DFT results

Formula & Symmetry & Case & Theory & Remark & V/N [Å³/atom] & observed \\
\hline
HfNbF$_{6}$ & Fm$\bar{3}$m & ε$_{biax}$ = +0.5% in the (111) plane & PBEsol & - & 18 & - \\
BaPdCl6 & R-3m & - & r2SCAN+D3(BJ) & doubtful & 25 & - \\
Ta$_{2}$W$_{3}$Nb$_{2}$ & R$\bar{3}$m & - & SCAN & - & 17 & - \\
GeNbF$_{6}$ & Fm$\bar{3}$m & - & r2SCAN & - & 19 & - \\
GaAlB$_{2}$As$_{4}$ & Ima2 & - & r2SCAN & - & 18 & - \\
GeSi$_{2}$O$_{6}$ & C222 & ε$_{biax}$ = +1.6% in the (001) plane & PBEsol & - & 15 & - \\
CaCuO$_{2}$ & P2$_{1}$/m & at 2 GPa & r2SCAN & - & 12 & - \\
Cd$_{3}$HgZn$_{4}$Se$_{8}$ & R3m & at 3 GPa & r2SCAN & - & 25 & - \\
CoCuAl$_{6}$ & P$\bar{6}$m2 & - & LDA & - & 14 & - \\
Sr$_{3}$Zn$_{4}$Si$_{2}$ & C2/m & at 3 GPa & r2SCAN & - & 23 & - \\
Fe$_{4}$CoSn$_{2}$ & R$\bar{3}$m & at 12 GPa & PBEsol & - & 12 & - \\
NbWMoSe$_{6}$ & Cm & at 1 GPa & GFN1-xTB (tight binding) & - & 18 & - \\
NaFeAlH6 & P312 & -1.5% biaxial strain in the (0001) plane & PBEsol & - & 9 & - \\
ZrTiO4 & Pmmm & -2.4% uniaxial strain along [010] & SevenNet-l3i5 (machine-learned potential) & - & 12 & - \\
TaSbO$_{5}$ & Pmc2$_{1}$ & - & r2SCAN & - & 14 & - \\
Sr$_{2}$GeO$_{2}$Te$_{2}$ & C2/m & - & MACE-MPA-0 (machine-learned potential) & - & 24 & - \\
trisodium hexafluoroaluminate (Na$_{3}$AlF$_{6}$) & I4/mmm & at 20 GPa & PBEsol & - & 11 & Na3AlF6 (P21/c) at ambient pressure: volume = 11.74 Å³/atom (diffraction) \\
orthorhombic inverse perovskite Ca$_{3}$SiO & Pnma & - & PBEsol & - & 20 & volume = 20.98 Å³/atom (diffraction) \\
Ti$_{2}$Sn & P6$_{3}$/mmc & - & HSE06 & - & 18 & volume = 17.81 Å³/atom (diffraction) \\
FeCo$_{9}$Pt$_{2}$ & P3m1 & - & HSE06 & doubtful: the cell isn't fully relaxed & 13 & - \\
Sc$_{3}$As$_{2}$Se & P6$_{3}$/mmc & - & PET-OMat-S (machine-learned potential) & - & 21 & - \\
RhCuSn$_{3}$ & I4mm & - & BEEF-vdW & - & 21 & - \\
In$_{3}$Al$_{2}$Sb$_{4}$As & Imm2 & - & PBEsol & - & 31 & - \\
Pd$_{5}$Ag$_{4}$ & I4/mmm & - & EAM (force field) & - & 16 & - \\
barium lithium orthosilicate (Li$_{2}$BaSiO$_{4}$) & I$\bar{4}$2m & - & HSE06 & - & 12 & Li2BaSiO4 (P63cm): volume = 12.55 Å³/atom (298 K, diffraction) \\
PtPd$_{2}$Ga & Fmmm & - & PET-MAD-S 1.6 (machine-learned potential) & - & 15 & - \\
AuZnAs & P6$_{3}$mc & - & WC & - & 20 & - \\
LuCuAl$_{4}$Ge$_{2}$ & R$\bar{3}$m & - & PBEsol & - & 18 & - \\
SrGe2Sb2 & R-3m & - & mBEEF & - & 28 & - \\
Sr2SnO4 & P42/ncm & +1% uniaxial strain along [001] & HSE06 & - & 15 & - \\
BaCaRh$_{2}$O$_{8}$ & C2 & - & r2SCAN & - & 15 & - \\
C$_{14}$H$_{10}$B$_{2}$Cl$_{4}$O$_{4}$ & P$\bar{1}$ & - & HSE06+D3(BJ) & - & 12 & - \\